MN12-SX predicts that ordered BaS₀.₂₅Se₀.₇₅ (Pmmm) has a theoretical largest gap near EF of 2.704 eV and a theoretical E_LUMO − E_HOMO of 2.704 eV. HSE06 predicts that tellurium incorporated on the calcium sublattice in fluorite calcium difluoride (1 in every 8 substituted) has a theoretical largest gap near EF of 3.147 eV, a theoretical E_LUMO − E_HOMO of 2.619 eV, a total magnetization of the cell of 2 μB and a maximum site-projected spin moment of 0.642 μB. In experiments on undoped CaF2 (Fm-3m), the band gap is 11.6 eV (band edge from absorption shoulder above the 11.2 eV exciton peak, VUV optical spectroscopy). HSE06 gives a neutral selenium-on-sulfur antisite defect (site 3 of 7) in Cd₇HgS₇Se (R3m) (simulation box of 48 atoms) a theoretical largest gap near EF of 1.112 eV and a theoretical E_LUMO − E_HOMO of 1.112 eV. DD-r2SCANH gives Ba₅Ta₄O₁₅ (P-3m1) a theoretical largest gap near EF of 5.430 eV and a theoretical E_LUMO − E_HOMO of 5.430 eV. Experiment gives it a band gap of 3.9 eV (layered perovskite type, powder). HSE06 predicts that a neutral native arsenic interstitial in Al₂AsBi (I-42d) (simulation box of 32 atoms) has a theoretical largest gap near EF of 0.484 eV and a theoretical E_LUMO − E_HOMO of 0.000 eV. HSE06 gives a neutral Ga-on-In antisite in InGaSSe (Pmn21) (32-atom cell) a theoretical largest gap near EF of 1.909 eV and a theoretical E_LUMO − E_HOMO of 1.909 eV. HSE06+D3(BJ) predicts that stibnite diantimony trisulfide has a theoretical largest gap near EF of 1.816 eV and a theoretical E_LUMO − E_HOMO of 1.816 eV. Experiment gives Sb2S3 (Pnma) a band gap of 1.7 eV (orthorhombic, 300 K). MS1 gives Te substituting for Se in YTlSSe (P63mc) (1 in 8) a theoretical largest gap near EF of 1.602 eV and a theoretical E_LUMO − E_HOMO of 1.602 eV. r2SCAN predicts that a neutral zinc-on-cadmium antisite defect (next to 4 Se) in Cd₃Zn₂SSe₄ (Cm) (simulation box of 30 atoms) has a theoretical largest gap near EF of 1.198 eV and a theoretical E_LUMO − E_HOMO of 1.198 eV. r2SCAN predicts that chromium incorporated on the vanadium sublattice in MgV₂P₂O₁₀ (C2/m) (1 in every 6 substituted) has a theoretical largest gap near EF of 1.005 eV and a theoretical E_LUMO − E_HOMO of 0.441 eV. mBEEF gives LuWO₄Cl (P-1) a theoretical largest gap near EF of 3.688 eV and a theoretical E_LUMO − E_HOMO of 3.688 eV. HSE06 gives zirconium incorporated on the niobium sublattice (4-fold site) in potassium triniobate (P2₁/m) (1 in every 12 substituted) a theoretical largest gap near EF of 3.270 eV, a theoretical E_LUMO − E_HOMO of 0.458 eV, a total magnetization of the cell of 1 μB and a maximum site-projected spin moment of 0.361 μB. Experiment gives KNb3O8 (Cmcm) an optical gap of 3.7 eV (at an unstated temperature, on a powder). AK13 gives Cs₂PbTe₂ (C2/c) a theoretical largest gap near EF of 2.564 eV and a theoretical E_LUMO − E_HOMO of 2.564 eV. TASK gives a sheet of Ge2AlTaO6 a theoretical largest gap near EF of 3.707 eV and a theoretical E_LUMO − E_HOMO of 3.707 eV. HISS+SOC predicts that stannite Cu₂HgSiTe₄ (I-42m) has a theoretical largest gap near EF of 0.877 eV and a theoretical E_LUMO − E_HOMO of 0.877 eV. r2SCAN gives S substituting for O (site 4 of 4) in CsBiNb2O7 (Pmc21) (7.14% S) a theoretical largest gap near EF of 1.757 eV and a theoretical E_LUMO − E_HOMO of 1.757 eV. HSE06+D3(BJ) gives Ga substituting for Bi in rhombohedral Bi2Se3 (R-3m) (1 in 14) a theoretical largest gap near EF of 1.163 eV and a theoretical E_LUMO − E_HOMO of 1.163 eV. When undoped Bi2Se3 (trigonal layered, R-3m) is measured, the band gap is 0.2 eV (optical measurement). PBEsol+U predicts that nickel incorporated on the zinc sublattice in ilmenite-type zinc metatitanate (R-3) (25% Ni substitution) has a theoretical largest gap near EF of 3.258 eV and a theoretical E_LUMO − E_HOMO of 3.258 eV. Measurements on undoped ZnTiO3 (R-3) find a band gap of 3.06 eV. PBEsol predicts that La substituting for Y in Y6MoO12 (R-3) (1 in 12) has a theoretical largest gap near EF of 2.236 eV and a theoretical E_LUMO − E_HOMO of 2.236 eV. PBEsol gives RaMnTeO₆ (P312) a theoretical largest gap near EF of 0.993 eV and a theoretical E_LUMO − E_HOMO of 0.993 eV. HSE06 predicts that sulfur incorporated on the chlorine sublattice in Cs₂CdSnCl₆ (Fm-3m) (1 in every 18 substituted) (remark: doubtful: a missing or small moment may come from starting with too little spin, or none) has a theoretical largest gap near EF of 1.712 eV and a theoretical E_LUMO − E_HOMO of 0.000 eV. DD-PBE0 gives a neutral O interstitial in RbHgTlCl6 (P312) (27-atom cell) a theoretical largest gap near EF of 4.429 eV and a theoretical E_LUMO − E_HOMO of 4.429 eV. r2SCAN predicts that a neutral Al-on-Lu antisite in Lu3AlO6 (R-3) (40-atom cell) has a theoretical largest gap near EF of 4.752 eV and a theoretical E_LUMO − E_HOMO of 4.752 eV. HSE06+D3(BJ) gives a neutral S vacancy (site 1 of 3) in Sn4S3Se4Te (Pm) (24-atom cell) a theoretical largest gap near EF of 0.224 eV and a theoretical E_LUMO − E_HOMO of 0.224 eV.